Calculated properties

PBE run on Zr4C3N (space group Pm-3m, no. 221) finished: K0 = 231 GPa
SevenNet-l3i5+D3(BJ) (machine-learned potential) run on B5P2As2Sb (space group Imm2) finished: K0 = 140 GPa
PBEsol run on ordered In0.75Ga0.25P (space group Pmm2, no. 25), using the In3GaAs4 cell parameters finished: K0 = 39 GPa
LDA run on rock-salt NaBr finished: K0 = 27 GPa [experiment: bulk modulus = 19.9 GPa (rocksalt, 293 K)]
r2SCAN run on MnCo2Ge (space group Fm-3m) finished: K0 = 215 GPa
PW91 run on zinc-blende ZnSe finished: K0 = 58 GPa [experiment: bulk modulus = 60 GPa (cubic ZnS type, mean cation polyhedral modulus, equals crystal's by symmetry)]
PBEsol run on Y2ScAlN4 (space group Cm, no. 8) finished: K0 = 172 GPa
SevenNet-l3i5 (machine-learned potential) run on PbVO2Se (space group P4/mmm, no. 123) finished: K0 = 73 GPa
LDA run on As (space group Pm-3m, no. 221) finished: K0 = 90 GPa [experiment: As (R-3m): bulk modulus = 41.2 GPa (single crystal, single-crystal X-ray diffraction in helium at room temperature)]
PET-OMAD-S (machine-learned potential) run on GeSi13 (space group R3, no. 146) finished: K0 = 86 GPa
r2SCAN+D4 run on alpha-Sr finished: K0 = 13 GPa [experiment: bulk modulus = 12.4 GPa (quoted experiment)]
PBE run on CuInTe2 (space group P3m1) finished: K0 = 40 GPa [experiment: CuInTe2 (I-42d): bulk modulus = 36 GPa]
PET-OMat-S (machine-learned potential) run on SrCuGaP2 (space group I-4m2, no. 119) finished: K0 = 61 GPa
MACE-MPA-0+D3(BJ) (machine-learned potential) run on Mg4HfTiS8 (space group P2221) finished: K0 = 70 GPa
SevenNet-0 (machine-learned potential) run on ZrW3C2 (space group P6_3/mmc, no. 194) finished: K0 = 208 GPa
PBEsol run on Pt2AgZn (space group Pmmm, no. 47) finished: K0 = 195 GPa
r2SCAN+rVV10 run on CaSnO2 (space group P4mm, no. 99) (remark: doubtful: the cell is unstable against strain in DFT) finished: K0 = 42 GPa
rigid-ion Morse (force field) run on Mg3ZnO4 (space group Cmmm) finished: K0 = 173 GPa
PET-OMAD-S (machine-learned potential) run on Hg2MgS2Se (space group I-4m2, no. 119) finished: K0 = 54 GPa
PBEsol run on Sr2HfPbO6 (space group Fm-3m, no. 225) finished: K0 = 150 GPa
SevenNet-l3i5 (machine-learned potential) run on Cu2ScGaO4 (space group P-3m1, no. 164) finished: K0 = 145 GPa
r2SCAN run on CuO (space group P6_3mc, no. 186) finished: K0 = 153 GPa
PBEsol run on MgNi3O4 (space group R-3m, no. 166) finished: K0 = 208 GPa
PBE run on GaSb (space group I-4m2, no. 119) finished: K0 = 50 GPa [experiment: GaSb (F-43m): bulk modulus = 56 GPa (polycrystal, 298 K)]
rVV10 run on GeS (space group Pnma, no. 62), using the GeSe cell parameters finished: K0 = 13 GPa [experiment: unstrained GeS (alpha-SnS type, Pnma): bulk modulus = 40.7 GPa]
PET-OMAD-S (machine-learned potential) run on Ga3PAs2 (space group P3m1, no. 156) finished: K0 = 68 GPa
MACE-MPA-0 (machine-learned potential) run on TaNbS5 (space group Cm) finished: K0 = 41 GPa
SevenNet-0+D3(BJ) (machine-learned potential) run on zinc-blende HgSe finished: K0 = 48 GPa [experiment: bulk modulus = 51.7 GPa (zincblende)]
PET-OMat-S (machine-learned potential) run on Pd2CuAg (space group C2/m, no. 12) finished: K0 = 137 GPa
SevenNet-l3i5 (machine-learned potential) run on KLaIrO4 (space group I4mm, no. 107) finished: K0 = 122 GPa
PET-MAD-S 1.6 (machine-learned potential) run on MgGePb2N4 (space group I-4, no. 82) finished: K0 = 103 GPa
EAM (force field) run on Fe3Pt2Pd3 (space group P-4m2, no. 115) finished: K0 = 215 GPa